DFT results

Crystal; Space group; System; expt.; Theory; Calculated band gap [eV]
La2YLuO6; Cm; -; -; DFT-PBE; 3.87
hcp Cu(10-11); -; 9.8 Å film; bulk Cu (phase not stated): band gap 0 eV (a metal, no gap); DFT-PBE; 0.00
monoclinic Cd3ZnS2Se2; Cm, No. 8; -; -; DFT-HSE06; 2.04
Pd2GeSi; Pmc21; (010) surface, 6.2 Å film; -; DFT-PBEsol; 0.00
rhombohedral GaAlO3; R32, No. 155; -; GaAlO3 (alloy, R-3c): band gap 6.45 eV (film, XPS energy-loss onset); DFT-HSE06; 5.93
anatase-type ZrO2(110); -; 4.2 Å film; ZrO2 (phase not stated): band gap 5.8 eV (gate oxide); HSE06@PBE; 4.73
monoclinic InTeI; P21/c, No. 14; 2D form, 2 layers; -; HSE06@PBE; 2.59
rhombohedral Bi2SeTe2; R3m, No. 160; -; Bi2SeTe2 (R-3m): band gap 0.3 eV; PBE+D3(BJ); 0.34